Computed values

## Hf3S4Se2 in P31m
HSE06+D3 results
lattice constant a: 6.327 Å
lattice constant c: 6.147 Å
density: 6.402 g/cm³
mean distance to the nearest neighbour: 2.558 Å
mean distance from Hf to its 6 nearest neighbours: 2.574 Å

## pyrophyllite dehydroxylate (Al2Si4O11)
r2SCAN+D3(BJ) results
lattice constant a: 5.180 Å
lattice constant b: 5.186 Å
lattice constant c: 9.388 Å
density: 2.614 g/cm³
mean distance to the nearest neighbour: 1.628 Å
shortest distance from O to its first shell of neighbours: 1.608 Å
measured: a = 5.191 Å (powder X-ray diffraction, on the paper's own axes)

## In5GaAs2Sb4 in C2, +4.5% biaxial strain in the (001) plane
r2SCAN meta-GGA results
lattice constant a: 14.84 Å
lattice constant b: 6.611 Å
lattice constant c: 8.797 Å
density: 5.298 g/cm³
mean distance to the nearest neighbour: 2.708 Å
shortest distance from As to its first shell of neighbours: 2.562 Å

## GaAlB3N5 in R3m
r2SCAN meta-GGA results
lattice constant a: 2.809 Å
lattice constant c: 34.55 Å
density: 4.203 g/cm³
mean distance to the nearest neighbour: 1.623 Å
shortest distance from N to its first shell of neighbours: 1.503 Å
longest distance from N to its first shell of neighbours: 1.900 Å

## Be2ZnCdSe4 in Pm
r2SCAN meta-GGA results
lattice constant a: 5.523 Å
lattice constant b: 3.866 Å
lattice constant c: 7.885 Å
density: 5.047 g/cm³
mean distance to the nearest neighbour: 2.307 Å
β of the conventional cell: 90.02 °

## V3Cu2 in I4/mmm, at 3 GPa
r2SCAN meta-GGA results
lattice constant a: 2.996 Å
lattice constant c: 13.77 Å
density: 7.526 g/cm³
mean distance to the nearest neighbour: 2.504 Å
shortest distance from V to its first shell of neighbours: 2.529 Å
longest distance from V to its first shell of neighbours: 2.996 Å

## Y2O2Se in P-3m1, +1.2% biaxial strain in the (0001) plane
r2SCAN meta-GGA results
lattice constant a: 3.878 Å
lattice constant c: 6.748 Å
density: 5.455 g/cm³
mean distance to the nearest neighbour: 2.401 Å
shortest distance from O to its first shell of neighbours: 2.256 Å
longest distance from O to its first shell of neighbours: 2.308 Å

## wurtzite BAs, -1.5% uniaxial strain along [0001]
r2SCAN meta-GGA results
lattice constant a: 3.371 Å
lattice constant c: 5.495 Å
density: 5.267 g/cm³
mean distance to the nearest neighbour: 2.063 Å
shortest distance from As to its first shell of neighbours: 2.063 Å
longest distance from As to its first shell of neighbours: 2.063 Å
measured: unstrained BAs (zincblende, F-43m): density = 5.22 g/cm³ (300 K)

## δ1-MoN
r2SCAN meta-GGA results
lattice constant a: 2.863 Å
lattice constant c: 2.839 Å
density: 9.061 g/cm³
mean distance to the nearest neighbour: 2.179 Å
mean distance from Mo to its 6 nearest neighbours: 2.179 Å
measured: a = 2.87, c = 2.81 Å (Bh); MoN (phase not stated): density = 9180 kg/m³, or 9.18 g/cm³

## Fe3CoMn2 in P4/mmm, at 5 GPa
GGA-PBEsol results
remark: doubtful
lattice constant a: 2.422 Å
lattice constant c: 10.35 Å
density: 9.198 g/cm³
mean distance to the nearest neighbour: 2.421 Å
shortest distance from Fe to its first shell of neighbours: 2.420 Å
longest distance from Fe to its first shell of neighbours: 2.441 Å

## CsScSSe in R3m
r2SCAN meta-GGA results
lattice constant a: 3.956 Å
lattice constant c: 24.53 Å
density: 4.328 g/cm³
mean distance to the nearest neighbour: 2.872 Å

## SrGaN in P4/nmm
r2SCAN meta-GGA results
lattice constant a: 3.806 Å
lattice constant c: 7.743 Å
density: 5.073 g/cm³
mean distance to the nearest neighbour: 2.099 Å

## η-Hf3N2 in R-3m
r2SCAN meta-GGA results
lattice constant a: 3.209 Å
lattice constant c: 23.31 Å
density: 13.50 g/cm³
mean distance to the nearest neighbour: 2.268 Å
measured: a = 3.206, c = 23.26 Å (ε, X-ray powder diffraction)

## Mg3N2 in R-3c, at 8 GPa
r2SCAN meta-GGA results
lattice constant a: 5.289 Å
lattice constant c: 13.91 Å
density: 2.984 g/cm³
mean distance to the nearest neighbour: 2.046 Å
shortest distance from N to its first shell of neighbours: 2.046 Å
longest distance from N to its first shell of neighbours: 2.157 Å
measured: Mg3N2 (Ia-3) at ambient pressure: density = 2.71 g/cm³ (specific gravity)

## BaSrSn2N4 in I-4
r2SCAN meta-GGA results
lattice constant a: 6.024 Å
lattice constant c: 7.852 Å
density: 6.041 g/cm³
mean distance to the nearest neighbour: 2.224 Å
shortest distance from Ba to its first shell of neighbours: 2.720 Å
longest distance from Ba to its first shell of neighbours: 2.720 Å

## Ti4MoIr3 in I4/mmm
r2SCAN meta-GGA results
lattice constant a: 4.404 Å
lattice constant c: 12.32 Å
density: 12.02 g/cm³
mean distance to the nearest neighbour: 2.678 Å

## Sn2TiS2Se4 in P-3m1
r2SCAN+D3(BJ) results
lattice constant a: 3.701 Å
lattice constant c: 18.16 Å
density: 5.127 g/cm³
mean distance to the nearest neighbour: 2.615 Å
shortest distance from Se to its first shell of neighbours: 2.677 Å
longest distance from Se to its first shell of neighbours: 2.678 Å

## ZrMo2O8 in Pmn21, +1.6% biaxial strain in the (001) plane
r2SCAN meta-GGA results
lattice constant a: 6.003 Å
lattice constant b: 7.458 Å
lattice constant c: 9.103 Å
density: 3.350 g/cm³
mean distance to the nearest neighbour: 1.783 Å
shortest distance from O to its first shell of neighbours: 1.689 Å
measured: ZrMo2O8 (Pmn21): a = 5.88, b = 7.316, c = 9.139 Å (295 K, time-of-flight neutron powder diffraction, on the paper's own axes); unstrained ZrMo2O8 (monoclinic, C2/c): density = 4.771 g/cm³ (powder, X-ray density, X-ray diffraction)

## HgZn3S2Te2 in P3m1
r2SCAN meta-GGA results
lattice constant a: 4.123 Å
lattice constant c: 13.83 Å
density: 5.838 g/cm³
mean distance to the nearest neighbour: 2.475 Å

## chalcostibite CuSbS2 in Pnma, -2.4% biaxial strain in the (100) plane
r2SCAN meta-GGA results
lattice constant a: 6.155 Å
lattice constant b: 3.701 Å
lattice constant c: 14.21 Å
density: 5.117 g/cm³
mean distance to the nearest neighbour: 2.315 Å
shortest distance from S to its first shell of neighbours: 2.256 Å
measured: CuSbS2 (Pnma): a = 6.018, b = 3.796, c = 14.495 Å (diffraction, on the paper's own axes); unstrained CuSbS2 (chalcostibite, Pnma): density = 5.01 g/cm³ (calculated from X-ray cell)

## GaAl3P3Sb in Cm, -3% uniaxial strain along [010]
HSE06 hybrid DFT results
lattice constant a: 14.88 Å
lattice constant b: 3.864 Å
lattice constant c: 6.958 Å
density: 3.428 g/cm³
mean distance to the nearest neighbour: 2.395 Å
shortest distance from Al to its first shell of neighbours: 2.357 Å

## BaTiRhP2 in F222
r2SCAN meta-GGA results
lattice constant a: 5.613 Å
lattice constant b: 5.614 Å
lattice constant c: 13.22 Å
density: 5.581 g/cm³
mean distance to the nearest neighbour: 2.620 Å
mean distance from Ti to its 4 nearest neighbours: 2.426 Å

## BaGaAlS4 in P4/nbm
r2SCAN meta-GGA results
lattice constant a: 7.815 Å
lattice constant c: 5.951 Å
density: 3.310 g/cm³
mean distance to the nearest neighbour: 2.413 Å
mean distance from S to its 2 nearest neighbours: 2.277 Å

## β-BaHfP2O8, +0.75% biaxial strain in the (0001) plane
r2SCAN meta-GGA results
lattice constant a: 5.303 Å
lattice constant c: 7.476 Å
density: 4.613 g/cm³
mean distance to the nearest neighbour: 1.692 Å
shortest distance from P to its first shell of neighbours: 1.504 Å
longest distance from P to its first shell of neighbours: 1.547 Å

## BaSrMgWO6 in F-43m, at 2.5 GPa
r2SCAN meta-GGA results
lattice constant a: 7.977 Å
density: 6.923 g/cm³
mean distance to the nearest neighbour: 2.118 Å
shortest distance from Mg to its first shell of neighbours: 2.063 Å
longest distance from Mg to its first shell of neighbours: 2.063 Å
change in volume: -1.680 %

## Zn5SSe3Te in R3m
r2SCAN meta-GGA results
lattice constant a: 4.034 Å
lattice constant c: 49.40 Å
density: 5.178 g/cm³
mean distance to the nearest neighbour: 2.437 Å

## BaLiBSe3 in C2/m, at 6 GPa
HSE06 hybrid DFT results
lattice constant a: 11.04 Å
lattice constant b: 6.826 Å
lattice constant c: 7.997 Å
density: 5.000 g/cm³
mean distance to the nearest neighbour: 2.223 Å
mean distance from the Li site to its 5 nearest neighbours: 2.504 Å

## V2Au in C2/m
r2SCAN meta-GGA results
lattice constant a: 9.364 Å
lattice constant b: 3.171 Å
lattice constant c: 6.196 Å
density: 11.32 g/cm³
mean distance to the nearest neighbour: 2.552 Å
β of the conventional cell: 107.6 °

## CoNi5 in P2/m
r2SCAN meta-GGA results
lattice constant a: 3.486 Å
lattice constant b: 3.479 Å
lattice constant c: 5.507 Å
density: 9.238 g/cm³
mean distance to the nearest neighbour: 2.451 Å
mean distance from Co to its 12 nearest neighbours: 2.457 Å

## LaCuGa3 in Fmm2
GGA-PBEsol results
lattice constant a: 6.001 Å
lattice constant b: 6.007 Å
lattice constant c: 10.31 Å
density: 7.358 g/cm³
mean distance to the nearest neighbour: 2.557 Å
mean distance from Ga to its 4 nearest neighbours: 2.555 Å

## Zr2PbGeS6Se2 in Cm, at 1.5 GPa
r2SCAN+D3(BJ) results
lattice constant a: 13.72 Å
lattice constant b: 3.667 Å
lattice constant c: 10.71 Å
density: 5.008 g/cm³
mean distance to the nearest neighbour: 2.380 Å
shortest distance from Ge to its first shell of neighbours: 2.362 Å

## RbScTe2 in R-3m
r2SCAN meta-GGA results
lattice constant a: 4.332 Å
lattice constant c: 25.34 Å
density: 4.666 g/cm³
mean distance to the nearest neighbour: 3.134 Å
mean distance from Te to its 3 nearest neighbours: 2.971 Å